crystal & symmetry & system & method & remark & ΔHf [eV atom⁻¹] & experimental value \\
\hline
Cu4Ge2TeSSe4 & Cm & 1 + 1 superlattice & DFT (PBEsol) & - & -0.20 & - \\
Ag₄SbBi & #216 & - & r2SCAN+D3(BJ)-ATM & - & 0.14 & - \\
CoSiGe & #125 & 2 + 2 superlattice & DFT (PBEsol) & - & -0.33 & - \\
BaInSnH & #156 & - & RPA@r2SCAN & - & -0.53 & - \\
Ti₂TaMoCu₂ & #99 & 1 + 1 superlattice & MS0 & doubtful: it includes the strain energy of another functional's geometry & -0.17 & - \\
FeCo₂Si & #225 & - & r2SCAN meta-GGA & - & -0.43 & formation enthalpy = -154 kJ/mol (powder, 298 K, high-temperature direct synthesis calorimetry) \\
MoWV8 & P4/m & 1 + 1 superlattice & DFT (PBEsol) & - & -0.05 & - \\
Ti4CrMoCo2 & Pmma & 2 + 2 superlattice & DFT (PBEsol) & - & -0.24 & - \\